Calculated properties

r2SCAN predicts that antiperovskite Ce3AlN has an energy of formation of -0.88 eV per atom.
r2SCAN gives tetragonal Nd5Ir3 (space group #130) an energy of formation of -0.69 eV per atom. Measurements on Nd5Ir3 (P4/ncc) find a formation enthalpy of -478 kJ/mol (give or take 0.028, by direct synthesis calorimetry).
r2SCAN+rVV10 gives monoclinic Na3GeTe3 (space group #15) an energy of formation of -0.76 eV per atom.
vdW-DF3-opt2 predicts that rhombohedral CaSn2P2 (space group #166) has an energy of formation of -0.58 eV per atom.
r2SCAN predicts that orthorhombic LiIrSn2 (space group #63) has an energy of formation of -0.34 eV per atom.
vdW-DF-cx gives trigonal GST an energy of formation of -0.11 eV per atom. In the lab, Ge2Sb2Te5 (P-3m1) shows a formation enthalpy of -96.16 kJ/mol (layered tetradymite-like, 298 K, silver-saturated, extrapolated from 455-505 K, EMF of galvanic cells).
r2SCAN predicts that Mg2InTaO6 (space group R3) has an energy of formation of -2.78 eV per atom.
r2SCAN predicts that cubic GdHg2Sn (space group #225) has an energy of formation of -0.33 eV per atom.